Formula & Space group & Case & observed & Functional & Remark & Result \\
\hline
SrSnAs2 & R-3m & (10-11) surface & - & r²SCAN+rVV10 & - & E$_{surf}$ 0.56 J m-2 \\
Nd2O3 & P-3m1 & - & Nd2O3 (P321): volume 15.35 Å³/atom (diffraction) & DFT (r2SCAN) & - & volume per atom 15.5 Å3/atom \\
EuBe3O4 & P-62c & - & - & DFT (r2SCAN) & - & ΔE$_{f}$ -2.97 eV/atom \\
BaSr3HfSnO7S & C2/m & - & - & DFT (r2SCAN) & - & volume per atom 16.5 Å3/atom \\
intermetallic TiTaMo$_{4}$ & Cmmm, #65 & - & - & DFT (r2SCAN) & - & bulk modulus 229 GPa \\
Zn8In3Ga5O20 & R3m & - & - & DFT (r2SCAN) & - & ΔE$_{f}$ -1.83 eV/atom \\
TlTa$_{4}$Hf$_{16}$C$_{16}$Sb$_{8}$ & P$\bar{3}$m1, #164 & - & - & r²SCAN+rVV10 & - & elastic shear modulus 42 GPa; E-modulus 106 GPa \\
Pt$_{2}$Ir$_{2}$Cs$_{2}$GeSiAs$_{2}$ & C2, #5 & - & - & DFT (PBEsol) & - & ΔE$_{f}$ -0.45 eV/atom \\
Mg2CdTe3 & Cc & (13-3) surface & - & r²SCAN+rVV10 & - & E$_{surf}$ 0.44 J m-2 \\
SrZn$_{15}$S$_{16}$ (strontium zinc sulfide) & Pmn2$_{1}$, #31 & - & - & r²SCANh & - & theoretical density 4.03 g/cc; energy above the lowest-energy combination of other phases 37 meV per atom \\
Sr2Th3Sn3C & P63/mcm & (0001) surface, another cut & - & DFT (r2SCAN) & - & E$_{surf}$ 0.90 J m-2 \\
CdCa$_{3}$Se$_{3}$S & Pm$\bar{3}$m, #221 & - & - & r²SCAN+rVV10 & - & magnetization M 0.00 μB per atom \\
Dy$_{2}$CuGa$_{2}$O$_{7}$ (dysprosium copper gallium oxide) & Pnnm, #58 & - & - & hybrid DFT (HSE06) & 4f levels left out & computed direct gap E$_{g}$^dir 3.30 eV \\
Ti$_{2}$N (titanium nitride) & Fd$\bar{3}$m, #227 & (100) surface plane & - & DFT (r2SCAN) & - & vacuum work function 3.62 eV \\
MoNb$_{4}$Ge$_{5}$Sb$_{5}$ & P4/n, #85 & - & - & DFT (r2SCAN) & - & elastic shear modulus 90 GPa; E-modulus 221 GPa \\
UO2Cl2 & Pnma & (101) surface & - & HSE06, with the vacuum from r²SCAN+rVV10 & - & ionization potential from the HSE06 hybrid functional 8.62 eV; E$_{vac}$ − E$_{CBM}$ (HSE06, most stable face) 5.17 eV \\